Calculations on Ba3P4S16Tb2 [Pbcn] with optB88-vdW (remark: 4f levels left out) yield a theoretical E_gap of 2.24 eV.

Calculations on tetragonal bismuth(III) oxychloride with DFT-r2SCAN yield a theoretical E_gap of 2.98 eV. Experiment gives BiOCl (P4/nmm) a band gap of 3.4 eV (matlockite (PbFCl type), approximate).

Calculations on bixbyite scandium sesquioxide with DFT-r2SCAN yield a theoretical E_gap of 4.44 eV. Measurements on it find a band gap of 6.0 eV (approximate).

With HSE06, corrected for spin-orbit coupling, we obtain for NaIn(TeO3)2 [Pbca] a theoretical E_gap of 4.35 eV.

Calculations on Li2ZnGe [F-43m] with B3LYP yield a theoretical E_gap of 0.84 eV.

With G0W0 from HSE06 with spin-orbit coupling, we obtain for triclinic cupric tungstate [P-1] (structure from r2SCAN relaxation) a theoretical E_gap of 4.14 eV. As measured, it has a band gap of 2.3 eV (triclinic, wolframite-related, 300 K, optical absorption).

With evGW0, we obtain for Bi7F11O5 [C2] (structure from r2SCAN relaxation) a theoretical E_gap of 6.24 eV. In experiments on it, the band gap is 4.05 eV (UV-vis diffuse reflectance).

Calculations on Mg48Si34O85(OH)62 [Pm] with PBE0 yield a theoretical E_gap of 7.05 eV.

Calculations on chalcopyrite zinc silicon diarsenide [I-42d] with PBE0 yield a theoretical E_gap of 2.42 eV. When it is measured, the band gap is 1.74 eV (experimental pseudodirect gap quoted from Landolt-Börnstein).

Calculations on tetragonal strontium tungsten oxide with BLYP yield a theoretical E_gap of 4.36 eV.

Calculations on antifluorite dipotassium selenide (structure relaxed with r2SCAN+rVV10) with DD-RSH-CAM with spin-orbit coupling yield a theoretical E_gap of 4.37 eV.

Calculations on B2 caesium chloride (structure relaxed with r2SCAN+rVV10) with HSE06, changed by as much as spin-orbit coupling changes the semilocal one yield a theoretical E_gap of 6.59 eV. In experiments on it, the band gap is 8.3 eV.

Calculations on BaIn2La2S7 [Pbam] (structure from r2SCAN relaxation) with r2SCANh yield a theoretical E_gap of 2.32 eV.

With LC-ωPBE, we obtain for Ba4Ga4Se12Sn [P-42_1c] (structure relaxed with r2SCAN+rVV10) a theoretical E_gap of 7.10 eV. When it is measured, the band gap is 2.16 eV (tetragonal).

Calculations on orthorhombic perovskite samarium ferrite (cell and ions relaxed in r2SCAN+U) with mTASK (remark: 4f levels left out) yield a theoretical E_gap of 2.97 eV. Experiment gives SmFeO3 (Pnma) an optical gap of 2.06 eV.

Calculations on double perovskite strontium aluminum niobate with HSE06+D3 yield a theoretical E_gap of 4.66 eV.

Calculations on Ga2GeNa2S6 [Fdd2] with DFT-HSE06 yield a theoretical E_gap of 3.88 eV. Measurements on Ga2GeNa2S6 (Fdd2) find a band gap of 3.1 eV.

Calculations on yttrium iron garnet (Y3Fe5O12) (cell and ions relaxed in r2SCAN+U) with HISS yield a theoretical E_gap of 4.11 eV. Measurements on it find a band gap of 3.0 eV.

Calculations on Th3P4-type La3Te4 with HSE06+D3 yield a theoretical E_gap of 0.00 eV.

With HSE06+D3, we obtain for m-lanthanum orthoniobate a theoretical E_gap of 5.30 eV. Experiment gives it an optical gap of 4.35 eV (from a fit that allows for excitons, at an unstated temperature, by diffuse reflectance, on a powder).

Calculations on EuIG [Ia-3d] with PBE0 yield a theoretical E_gap of 3.59 eV.

With r2SCAN+D3, we obtain for TaCl4 [C2/m] a theoretical E_gap of 1.40 eV.

With DFT-HSE06, we obtain for wurtzite cuprous hydride a theoretical E_gap of 1.52 eV.

Calculations on rutile manganous fluoride with HSE06+D3 (remark: D3 may have made this false) yield a theoretical E_gap of 4.82 eV. As measured, it has a band gap of 9.0 eV (rutile).